1. ZrSeCl (space group Pmmn): r2SCAN+rVV10 barrier height for layer gliding 2.42 meV/Å^2, interlayer sliding barrier (at the harder gap if there are two) 2.42 meV/Å^2
2. Ba2YInTe5 (space group Cmc21): HSE06 average volume per atom 36.9 A^3/atom; vs experiment: volume = 35.49 Å³/atom (153 K, diffraction)
3. wurtzite ZnO, Li-on-Zn substitution (LiZn): the study of a defect in DD-RSH-CAM (with r2SCAN's lattice and size correction) donor level below the CBM (DD-RSH-CAM) 3.25 eV, EA − E_VBM of the defect (DD-RSH-CAM) 1.42 eV, DD-RSH-CAM energy separation between the deepest defect level and the nearer of the VBM and CBM 1.42 eV
4. Sc6Pd7Al16 (space group Fm-3m): r2SCAN E_form -0.77 eV/atom
5. Ca2ZnP2 (space group Cmc21): r2SCAN+rVV10 E_form -1.16 eV/atom
6. Li5GaGe2O8 (space group Cc): r2SCAN E_form -2.16 eV/atom
7. AgMoO2(AsO4) (space group Pnma), (101) facet: r2SCAN (remark: perhaps lowered by a distortion) surface energy 0.39 J m-2
8. Mo3N2(150) (space group Immm): r2SCAN+rVV10 vacuum work function 3.94 eV
9. Mg3RuO6 (space group R-3), (10-11) surface: r2SCAN surface energy 1.10 J m-2
10. MgNiSi3 (space group Cmmm), (131) surface: r2SCAN adsorption energy E_ads of H at the r2SCAN level -0.538 eV, *CO adsorption energy ΔE from r2SCAN -1.64 eV, difference in adsorption energy (H minus CO) at the r2SCAN level 1.10 eV
11. La5Te3 (space group Pnma): r2SCAN (remark: the magnetic order is undecided) magnetic moment 0.10 μ_B/atom
12. Au4Tl3Sn4 (space group Immm): r2SCAN average volume per atom 25.1 A^3/atom
13. Nb3B2(201) (space group P4/mbm): PBEsol vacuum work function 4.30 eV; vs experiment: Nb3B2 (P4/mbm): work function = 3.3 eV (thermionic emission)
14. La5Te4I (space group I4/m): r2SCAN+rVV10 mass density 6.56 g/cc, formation energy with respect to competing phases 27 meV per atom, atomisation energy per atom 4.97 eV/atom, density of states at the Fermi energy 0.68 per eV per atom
15. Sc5Se2 (space group C2/c): r2SCAN compression modulus 69 GPa
16. NaMgVO4 (space group Pnma): r2SCAN+U compression modulus 90 GPa
17. GdMo5O8 (space group P21/c): r2SCAN+U computed energy band gap 1.60 eV
18. Zr8C2N (space group C2/m), neutral N vacancy (VN), N-rich conditions: r2SCAN ΔEf 4.25 eV
19. ThGe2(010) (space group Cmmm): r2SCAN adsorption energy of intact H2O (r²SCAN) -0.87 eV
20. CrPSe4 (space group C2/m), scheme: MBD-FI, parts: layers: HSE06+TS (on r2SCAN+rVV10's structures) exfoliation energy from HSE06 with the Tkatchenko–Scheffler correction 17.42 meV/Å^2
21. Fe4Ni5(109) (space group I4/mmm): r2SCAN vacuum work function 4.91 eV
22. NaLiBi(11-21) (space group P-62m): r2SCAN+rVV10 surface energy 0.47 J m-2
23. Mg2Co3O8 (space group C2/m): r2SCAN (remark: the magnetic order is undecided) site magnetic moment (max.) 0.74 μ_B, μ_0M_s 0.28 T, ferromagnetic stabilization energy relative to the lowest competing magnetic order 0.0 meV per magnetic atom
24. V5SiC2 (space group Cmcm): r2SCAN E_form -0.60 eV/atom